DFT results

We ran r²SCAN-L on post-perovskite Fe2O3 (+2.4% biaxial strain in the (010) plane) and found that its density of states within about 0.2 eV of the Fermi level is 0.706 states/eV per atom, its spin polarisation near the Fermi level is 5.69 % and its largest spin moment on one atom is 3.913 μB. As measured, unstrained Fe2O3 (α, corundum, R-3c) has an ordered moment of 5 μB (for Fe, approximate, neutron diffraction).
We ran SG4 on La5TlSe4 in I4/m and found that its density of states within about 0.2 eV of the Fermi level is 0.480 states/eV per atom.
When Hf3Rh4Ni in P4/mmm is calculated with revTPSS (remark: doubtful: the average over energy may be far from the value at the Fermi level itself, and can even change the other way), the density of states within about 0.2 eV of the Fermi level is 0.410 states/eV per atom.
When La3MgO in Pm-3m, No. 221 (-1% uniaxial strain along [001]) is calculated with DFT (r2SCAN), the density of states within about 0.2 eV of the Fermi level is 0.720 states/eV per atom, the energy relative to the unstrained cell is 0.767 meV/atom and the uniaxial stress, positive in tension is -0.880 GPa.
We ran DFT (PBEsol) on CoNi3 in P63/mmc, No. 194 (+1.2% biaxial strain in the (0001) plane) and found that its density of states within about 0.2 eV of the Fermi level is 1.576 states/eV per atom, its spin polarisation near the Fermi level is -79.69 %, its largest spin moment on one atom is 1.738 μB, its energy relative to the unstrained cell is 4.189 meV/atom and its mean in-plane stress, positive in tension is 5.043 GPa. When unstrained CoNi3 (Fm-3m) is measured, the ordered moment is 1.9 μB (for Co, neutron diffraction).
When BiSbTe3 in C2/m, No. 12 is calculated with DFT (PBEsol), the density of states within about 0.2 eV of the Fermi level is 0.124 states/eV per atom.
We ran DFT (r2SCAN) on CdPbSnTe3 in P3m1, No. 156 and found that its density of states within about 0.2 eV of the Fermi level is 0.022 states/eV per atom.
We ran DFT (LDA) on Al5Co4Mn in P4/mmm, No. 123 and found that its density of states within about 0.2 eV of the Fermi level is 0.506 states/eV per atom, its spin polarisation near the Fermi level is -17.46 % and its largest spin moment on one atom is 1.797 μB.
When Co2RuTa in I4/mmm, No. 139 is calculated with DFT (PBEsol), the density of states within about 0.2 eV of the Fermi level is 0.823 states/eV per atom and the mean Fermi velocity is 2.996 10⁵ m/s.
When Ni8N in Fm-3m (+1.5% uniaxial strain along [001], other dimensions held) is calculated with LAK, the density of states within about 0.2 eV of the Fermi level is 0.987 states/eV per atom, the spin polarisation near the Fermi level is -74.61 % and the largest spin moment on one atom is 0.855 μB.
We ran DFT (r2SCAN) on Co2Zn2SnGe in Amm2 and found that its density of states within about 0.2 eV of the Fermi level is 0.602 states/eV per atom.
When B2 RhAl in Pm-3m (+1.5% biaxial strain in the (001) plane) is calculated with mBEEF, the density of states within about 0.2 eV of the Fermi level is 0.308 states/eV per atom, the mean Fermi velocity is 5.038 10⁵ m/s, the energy relative to the unstrained cell is 6.605 meV/atom and the mean in-plane stress, positive in tension is 5.988 GPa.
When TiCo5Al4 in P4/mmm is calculated with DFT (PBEsol), the density of states within about 0.2 eV of the Fermi level is 0.588 states/eV per atom, the spin polarisation near the Fermi level is 8.79 % and the largest spin moment on one atom is 0.184 μB.
When NiPd3 in Cmmm, No. 65 is calculated with hybrid DFT (HSE06), the density of states within about 0.2 eV of the Fermi level is 0.401 states/eV per atom, the spin polarisation near the Fermi level is -47.11 %, the shear modulus (Hill average) is 68.78 GPa, the Young's modulus (Hill average) is 181.4 GPa, the largest spin moment on one atom is 1.430 μB and the Poisson's ratio (Hill average) is 0.318.
When AgAl3Cu3 in R3m, No. 160 is calculated with DFT (PBEsol), the density of states within about 0.2 eV of the Fermi level is 0.336 states/eV per atom.
When Co2Np in Fd-3m, No. 227 (+1.5% biaxial strain in the (001) plane) is calculated with DFT (r2SCAN), the density of states within about 0.2 eV of the Fermi level is 1.634 states/eV per atom, the spin polarisation near the Fermi level is 58.54 % and the largest spin moment on one atom is 3.436 μB. As measured, unstrained Co2Np (Fd-3m) has an ordered moment of 0.5 μB (powder, for Np, 5 K, polarized neutron diffraction at 60 kOe).
We ran DFT (LDA) on Co5Mo in Cmmm, No. 65 and found that its density of states within about 0.2 eV of the Fermi level is 1.499 states/eV per atom, its spin polarisation near the Fermi level is -8.28 % and its largest spin moment on one atom is 0.780 μB.
When V3C in Cmcm is calculated with DFT (PBEsol), the density of states within about 0.2 eV of the Fermi level is 0.542 states/eV per atom.
We ran DFT (PBEsol) on LaPPd2 in Cmmm, No. 65 and found that its density of states within about 0.2 eV of the Fermi level is 0.388 states/eV per atom.
We ran DFT (LDA) on Co6NiPd in Pmm2, No. 25 and found that its density of states within about 0.2 eV of the Fermi level is 1.024 states/eV per atom, its spin polarisation near the Fermi level is -68.63 % and its largest spin moment on one atom is 1.655 μB.
When NbNi in Pmma (+2.4% uniaxial strain along [001]) is calculated with vdW-DF-C09, the density of states within about 0.2 eV of the Fermi level is 1.057 states/eV per atom and the mean Fermi velocity is 3.021 10⁵ m/s.
We ran r²SCAN+rVV10 on TiMoSe4 in P2/m and found that its density of states within about 0.2 eV of the Fermi level is 0.578 states/eV per atom.
When TiPt2S2Se4 in P-3m1 (+2% biaxial strain in the (0001) plane, other dimensions held) is calculated with vdW-DF3-opt2, the density of states within about 0.2 eV of the Fermi level is 0.343 states/eV per atom.
When Ca2Ge2Ni in C2/m, No. 12 is calculated with BEEF-vdW, the density of states within about 0.2 eV of the Fermi level is 0.509 states/eV per atom.